Simulation summary

Within DFT (PBEsol), Nb$_2$ScKO$_6$ (I$\bar{4}$2m) is found to have a computed band-gap energy of 0.00 eV.
MoTeBr (F-43m) was studied in DFT (PBE), where its computed band-gap energy equals 0.41 eV.
WTa$_2$Ge$_6$ (C222) ([100] axis strained by -4.5%, remaining dimensions unchanged) was studied in WC+SOC, where its computed band-gap energy equals 0.00 eV.
Within vdW-DF-cx, ordered In$_{1.5}$Ga$_{0.5}$O$_3$ (R3) (uniaxial [0001] strain of +2.4%) is found to have a computed band-gap energy of 1.00 eV.
Within MS2, BaTiO$_3$ (BTO) (Amm2) is found to have a computed band-gap energy of 2.38 eV. Experimentally, BaTiO3 (tetragonal, P4mm) has a band gap of 3.2 eV (approximate).
Within DFT (PBEsol), NbHfCaRbO$_6$ (F$\bar{4}$3m) (constrained to the KCaHfNbO$_6$ lattice) is found to have a computed band-gap energy of 2.52 eV.
Bi$_2$SbTe$_2$S (P$\bar{3}$m1) was studied in DFT (PBE), where its computed band-gap energy equals 0.00 eV.
ordered MoS$_{1.5}$Te$_{0.5}$ (P3m1) was studied in DFT (LDA), where its computed band-gap energy equals 0.19 eV.
Within DFT (PBEsol), CuLi$_2$Cl$_3$ (P$\bar{3}$m1) is found to have a computed band-gap energy of 2.38 eV.
CdI2-type palladium ditelluride (under 1.5 GPa) was studied in DFT (PBEsol), where its computed band-gap energy equals 0.00 eV. In the lab, PdTe2 (P-3m1) at ambient pressure shows a band gap of 0 eV (a metal, no gap).
Within WC, AlScIn$_2$N$_4$ (Cm) (uniaxial [100] strain of +1%) is found to have a computed band-gap energy of 1.28 eV.
GaIr$_3$ (P6$_3$/mmc) was studied in LAK, where its computed band-gap energy equals 0.00 eV.
NiPt$_2$TiSi$_4$ (Pm) was studied in r2SCAN+rVV10, where its computed band-gap energy equals 0.00 eV.
Within DFT (PBEsol), Sn$_2$Si$_4$C$_5$Ge (P3m1) (under biaxial strain of +3.6% in the (10$\bar{1}$0) plane) is found to have a computed band-gap energy of 0.00 eV.
CuAu-type In$_{0.5}$Ga$_{0.5}$P was studied in DFT (LDA), where its computed band-gap energy equals 0.54 eV. Measurements on In0.5Ga0.5P (alloy, F-43m) find a band gap of 1.9 eV (298 K, direct, random alloy (disordered Ga/In)).
InAuNa$_2$P$_2$ (P$\bar{4}$m2) was studied in MS2, where its computed band-gap energy equals 0.00 eV.